Computed values

Ni2Si (Pnma), Cu substituting for Ni (site 1 of 2), 1 in 16 by DFT-PBEsol -> substitution energy E_sub 0.80 eV
NaP, (001)-oriented slab, thickness ~10 Å, Cs replacing the outermost Na atoms by hybrid DFT (HSE06) -> calculated minimum direct band gap 0.822 eV
AuBa2Se (Pmmn) by DFT (r2SCAN) -> bulk elastic modulus 32 GPa
Fe6Co3Ni3Pt2 (Amm2) by EV93 -> average DOS within approximately ±0.4 eV of the Fermi level 0.906 states/eV per atom, DOS spin polarization near E_F -65.95 %, largest atomic spin magnetic moment 2.822 Bohr magnetons
ZnCo3 (R-3m), (11-20)-oriented surface, 5.0 Å thin film by HISS -> work function 4.12 eV
Ag2SmSi2 (Fmmm) by DFT-PBEsol -> average DOS within approximately ±0.4 eV of the Fermi level 1.704 states/eV per atom, largest atomic spin magnetic moment 5.549 Bohr magnetons
V2SrBa3O8 (Amm2) by DFT (r2SCAN) -> density ρ 5.964 g/cc, average nearest-neighbour interatomic distance 2.156 Å, unit-cell parameter a 5.569 Å, lattice constant b 5.561 Å, cell length c 13.12 Å, average distance between Sr and its 9 nearest neighbours 2.715 Å
Nb2TiSb (P42/mmc), substitutional tin impurity at the antimony site (Sn_Sb), substitution level 1/8 by DFT (r2SCAN) -> average DOS within approximately ±0.4 eV of the Fermi level 1.040 states/eV per atom
TaNO (C2/m), Na substituting for Ta (next to 4 N and 2 O), 1 in 16 by optPBE-vdW -> calculated maximum bandgap in the neighbourhood of the Fermi energy 1.150 eV, calculated energy gap between occupied and unoccupied states 1.150 eV; vs lab value: undoped TaNO (C2/m): band gap 2.03 eV (powder, optical)
SnTa4C2As (P-6m2), neutral carbon-site vacancy (V_C), 32 atoms/cell by r²SCAN+SOC -> average DOS within approximately ±0.4 eV of the Fermi level 0.373 states/eV per atom
Ti3HfK4S8 (R-3m) by MS0 (remark: doubtful: it includes the strain energy of another functional's geometry) -> mixing enthalpy with respect to R-3m KHfS2 and R-3m KTiS2 -7.073 meV per atom
eulytine (Bi4Si3O12), substitutional magnesium impurity at the bismuth site (Mg_Bi), substitution level 1/8 by DFT (LDA) (remark: doubtful: the moment doesn't fit the electron count, so bands are partly filled on this k-mesh) -> calculated maximum bandgap in the neighbourhood of the Fermi energy 4.065 eV, calculated energy gap between occupied and unoccupied states 0.000 eV; vs lab value: undoped Bi4Si3O12 (I-43d): optical gap 4.35 eV (single crystal, transmission cut-off wavelength)
A15 PtTi3, substitutional vanadium impurity at the platinum site, substitution level 1/8 by HISS -> average DOS within approximately ±0.4 eV of the Fermi level 0.849 states/eV per atom
monoclinic wolframite-type CuWO4 (P2/c) by DFT-PBEsol (remark: not the ground state) -> average DOS within approximately ±0.4 eV of the Fermi level 0.325 states/eV per atom, DOS spin polarization near E_F -44.63 %, largest atomic spin magnetic moment 0.618 Bohr magnetons; vs lab value: CuWO4 (triclinic cuproscheelite, P-1): ordered moment 0.67 μB (for Cu)
MgCu2SiSe4 (Pmn21), Co substituting for Cu, 1 in 8 by PET-OMat-S (machine-learned potential) -> substitution energy E_sub 0.90 eV
ordered Cd0.5Hg0.5Te (Pm), substitutional aluminum impurity at the mercury site (Al_Hg) (site 1 of 3), substitution level 1/6 by DFT-PBEsol -> substitution energy E_sub 0.08 eV